Task: estimate the GW (G₀W₀@PBE) result for ordered Mg₀.₅Zn₀.₅O (space group P4/mmm, #123).
Answer: calculated band gap 3.63 eV
Experimentally, Mg0.5Zn0.5O (alloy, P63mc) has a band gap of 4.5 eV (film).

Q: What does PBEsol give for Ru₂Rh (space group C2/c, #15) (+2.4% uniaxial strain along [001])?
A: The calculated band gap is 0.00 eV.